Computed values

DFT (PBEsol) gives TaWMo2N4 (P3m1) an a of 2.850 Å, a unit-cell parameter c of 22.87 Å, a calculated density of 12.65 g cm⁻³, an average distance from each atom to its closest neighbor of 2.172 Å, a smallest first-neighbour distance of molybdenum of 2.155 Å and a longest Mo bond length in the first coordination shell of 2.188 Å.
DFT (PBEsol) gives Pd2NiPtGe4 (Pm) (biaxial ε∥ = +3%, (100) plane) an a of 5.438 Å, a b lattice parameter of 3.686 Å, a unit-cell parameter c of 6.262 Å, a calculated density of 10.02 g cm⁻³, an average distance from each atom to its closest neighbor of 2.448 Å and a smallest first-neighbour distance of nickel of 2.415 Å.
In experiments on K2PtBr6 (Fm-3m) at ambient pressure, a = 10.293 Å (experimental value quoted from Wruk et al.). In experiments on K2PtBr6 (J1_1 type, Fm-3m) at ambient pressure, the density is 4.57 g/cm³ (X-ray density). DFT-LDA predicts that potassium hexabromoplatinate(IV) (K2PtBr6) (Fm-3m) (at a pressure of 2 GPa) has an a of 9.771 Å, a calculated density of 5.360 g cm⁻³, an average distance from each atom to its closest neighbor of 2.666 Å and an average distance from the Pt site to its 6 nearest neighbors of 2.440 Å.
DFT (r2SCAN) predicts that ZrTi3Si8 (Amm2) (-1.5% uniaxial strain parallel to [100]) has an a of 7.069 Å, a b lattice parameter of 3.590 Å, a unit-cell parameter c of 13.94 Å, a calculated density of 4.313 g cm⁻³, an average distance from each atom to its closest neighbor of 2.492 Å and a smallest first-neighbour distance of silicon of 2.354 Å.
DFT (r2SCAN) gives SnGe5Si2 (P3m1) (P3m1 configuration, 40% heteroatomic pairs) an a of 4.031 Å, a unit-cell parameter c of 13.31 Å, a calculated density of 4.770 g cm⁻³ and an average distance from each atom to its closest neighbor of 2.444 Å.
r2SCAN+D3(BJ) predicts that H12CuSnN2O6 (P-1) has an a of 4.778 Å, a b lattice parameter of 5.510 Å, a unit-cell parameter c of 6.601 Å, a calculated density of 3.210 g cm⁻³ and an average distance from each atom to its closest neighbor of 1.093 Å.
DFT (PBEsol) gives CoAgAl2 (P4/mmm) an a of 2.849 Å, a unit-cell parameter c of 6.706 Å, a calculated density of 6.732 g cm⁻³, an average distance from each atom to its closest neighbor of 2.540 Å, a smallest first-neighbour distance of cobalt of 2.450 Å and a longest Co bond length in the first coordination shell of 2.450 Å.
DFT (PBEsol) gives BaHfPCl (R3m) an a of 3.949 Å, a unit-cell parameter c of 21.37 Å, a calculated density of 6.598 g cm⁻³ and an average distance from each atom to its closest neighbor of 2.730 Å.
PBE+D3(BJ) predicts that Ru2ClBr5 (Amm2) has an a of 5.794 Å, a b lattice parameter of 11.09 Å, a unit-cell parameter c of 6.322 Å, a calculated density of 5.209 g cm⁻³, an average distance from each atom to its closest neighbor of 2.449 Å and a smallest first-neighbour distance of bromine of 2.486 Å.
DFT (PBEsol) gives Mg2PtPb (P6_3/mmc) an a of 4.726 Å, a unit-cell parameter c of 8.424 Å, a calculated density of 9.191 g cm⁻³ and an average distance from each atom to its closest neighbor of 2.726 Å.
DFT (PBEsol) predicts that SrSiSb (R3) (at a pressure of 1 GPa) has an a of 10.21 Å, a unit-cell parameter c of 11.32 Å, a calculated density of 4.626 g cm⁻³, an average distance from each atom to its closest neighbor of 2.744 Å, a smallest first-neighbour distance of strontium of 3.088 Å and a longest Sr bond length in the first coordination shell of 3.732 Å.
DFT (PBEsol) gives TaAl2 (P6222) (at 16 GPa) an a of 4.796 Å, a unit-cell parameter c of 6.750 Å, a calculated density of 8.703 g cm⁻³, an average distance from each atom to its closest neighbor of 2.635 Å, a smallest first-neighbour distance of tantalum of 2.635 Å and a longest Ta bond length in the first coordination shell of 2.783 Å.
DFT (r2SCAN) predicts that Ge3Si (P3m1) (+1.5% biaxial strain in the (0001) plane) has an a of 4.015 Å, a unit-cell parameter c of 12.94 Å, a calculated density of 4.524 g cm⁻³, an average distance from each atom to its closest neighbor of 2.429 Å, a smallest first-neighbour distance of silicon of 2.394 Å and a longest Si bond length in the first coordination shell of 2.442 Å.
DFT (PBEsol) gives Ta5SbAs3 (Cm) an a of 13.97 Å, a b lattice parameter of 3.405 Å, a unit-cell parameter c of 9.717 Å, a calculated density of 12.45 g cm⁻³, an average distance from each atom to its closest neighbor of 2.655 Å and a β angle of the conventional unit cell of 133.8 °.
DFT (PBE) predicts that Ba2MnPAs (Cmc21) has an a of 4.488 Å, a b lattice parameter of 16.75 Å and a unit-cell parameter c of 8.047 Å.
DFT (r2SCAN) predicts that Sn6SSe3Te2 (C2/m) (biaxial ε∥ = +2.4%, (001) plane) has an a of 19.31 Å, a b lattice parameter of 4.422 Å, a unit-cell parameter c of 8.513 Å, a calculated density of 5.853 g cm⁻³, an average distance from each atom to its closest neighbor of 2.994 Å and a smallest first-neighbour distance of tellurium of 3.086 Å.
Experiment gives unstrained TaMn2 (C14, P63/mmc) a = 4.87, c = 7.95 Å. DFT (PBEsol) predicts that TaMn2 Laves phase (biaxial ε∥ = +0.8%, (0001) plane) has an a of 4.785 Å, a unit-cell parameter c of 7.735 Å, a calculated density of 12.59 g cm⁻³, an average distance from each atom to its closest neighbor of 2.479 Å, a smallest first-neighbour distance of manganese of 2.316 Å and a longest Mn bond length in the first coordination shell of 2.469 Å.
DFT (PBEsol) predicts that Li2HOCl (Pnma) (biaxial ε∥ = +2.4%, (001) plane) has an a of 9.880 Å, a b lattice parameter of 5.539 Å, a unit-cell parameter c of 5.391 Å, a calculated density of 1.493 g cm⁻³, an average distance from each atom to its closest neighbor of 1.620 Å and a smallest first-neighbour distance of lithium of 1.934 Å.
DFT (PBE) predicts that Sr2MgIrO6 (Fm-3m) (remark: not the ground state) has an a of 7.952 Å, a calculated density of 6.444 g cm⁻³ and an average distance from each atom to its closest neighbor of 2.121 Å.
DFT (PBE) gives BaCaRe2H18 (P-3m1) (+3.6% uniaxial strain parallel to [0001]) an a of 4.995 Å, a unit-cell parameter c of 9.607 Å, a calculated density of 4.543 g cm⁻³, an average distance from each atom to its closest neighbor of 1.787 Å, a smallest first-neighbour distance of hydrogen of 1.672 Å and a longest H bond length in the first coordination shell of 2.110 Å.
DFT (PBEsol) gives Hf2ZrCN2 (C2) (Imm2-type ordering) an a of 5.571 Å, a b lattice parameter of 9.667 Å, a unit-cell parameter c of 3.220 Å, a calculated density of 11.45 g cm⁻³ and an average distance from each atom to its closest neighbor of 2.253 Å.
When unstrained CuInSe2 (I-42d) is measured, the density is 5.75 g/cm³. DFT (PBE) predicts that copper indium diselenide (CuInSe2) (Pmn2_1) (biaxial ε∥ = +1%, (010) plane) has an a of 4.234 Å, a b lattice parameter of 8.301 Å, a unit-cell parameter c of 5.901 Å, a calculated density of 5.385 g cm⁻³, an average distance from each atom to its closest neighbor of 2.500 Å and a smallest first-neighbour distance of selenium of 2.445 Å.
DFT (PBEsol) gives MgCdF4 (Cmmm) (biaxial ε∥ = +1%, (001) plane) an a of 7.033 Å, a b lattice parameter of 7.038 Å, a unit-cell parameter c of 3.212 Å, a calculated density of 4.443 g cm⁻³, an average distance from each atom to its closest neighbor of 2.043 Å and a smallest first-neighbour distance of cadmium of 2.221 Å.
DFT (PBE) predicts that Ta2AsP (Imm2) (-0.5% uniaxial strain parallel to [010]) has an a of 3.387 Å, a b lattice parameter of 3.403 Å, a unit-cell parameter c of 11.62 Å, a calculated density of 11.60 g cm⁻³, an average distance from each atom to its closest neighbor of 2.561 Å and a smallest first-neighbour distance of tantalum of 2.534 Å.